Compound & Space group & System & Functional & Theoretical bandgap energy [eV] & expt. \\
\hline
Pt2CuIn & I4/mmm & - & SCAN+rVV10 & 0.0 & - \\
Ni3Sn & I4/mmm & - & optB88-vdW & 0.0 & Ni3Sn (P63/mmc): band gap 0 eV (metallic, no gap) \\
Sr6SnSiO2 & Fm-3m & - & LDA & 0.0 & - \\
Na2LaScSeS3 & Pm & ε_biax = +2% in the (010) plane & r²SCAN50 & 5.3 & - \\
Ba2CuN2 & I4/mmm & using the Ca2CuN2 cell parameters & rSCAN & 0.0 & - \\
Ti2SbP & P63/mmc & using the Zr2SbP cell parameters & PBEsol+DMFT & 0.0 & - \\
Au5Pt & P4/mmm & - & HSEsol & 0.0 & - \\
SrCaZnGa & Amm2 & - & HSE06 & 0.0 & - \\
post-perovskite MgGeO3 & Cmcm & -0.5% biaxial strain in the (100) plane & HSE12 & 5.3 & unstrained MgGeO3 (Pbca): optical gap 5.68 eV (polycrystal, 295 K, diffuse reflectance) \\
TiAl5 & C2/m & using the NiAl5 cell parameters & WC & 0.0 & - \\
InGa3P3As & R3m & biaxially strained by -1.5% in the (0001) plane, cell otherwise fixed & evGW@r²SCAN & 1.5 & - \\
FrBr2 & C2/m & - & B1WC & 3.1 & - \\
BaAuIn5 & P4/mmm & - & WC & 0.0 & - \\
TaPt2SSe5 & P3m1 & ε_biax = -1.6% in the (0001) plane & HSE12+SOC & 0.0 & - \\
MAX-phase V2CGe & - & +2.25% shear deformation between [1-100] and [11-20] & HSE06 & 0.0 & unstrained V2CGe (MAX phase, P63/mmc): band gap 0 eV (a metal, no gap) \\
VCo2Zn & P4/mmm & - & SCAN & 0.0 & - \\
ScGaWO6 & P-31c & - & evGW0@r²SCAN & 4.1 & - \\
Li3BN2 & P42/mnm & at 5 GPa & DD-RSH-CAM & 5.8 & - \\
CsCuCdSe2 & Cmme & - & HSE06 & 2.8 & - \\
Zr2TiHfN4 & P3m1 & - & HSE06 & 0.0 & - \\
NbAsP & P-1 & - & PBEsol & 0.0 & - \\
YAgSn & P-6m2 & - & HSEsol+SOC & 0.0 & - \\
SnS2 & Pnnm & - & HSE06 & 0.6 & SnS2 (hexagonal, P-3m1): band gap 2.22 eV (300 K) \\
HfMoGaC & P-3m1 & - & MS1 & 0.0 & - \\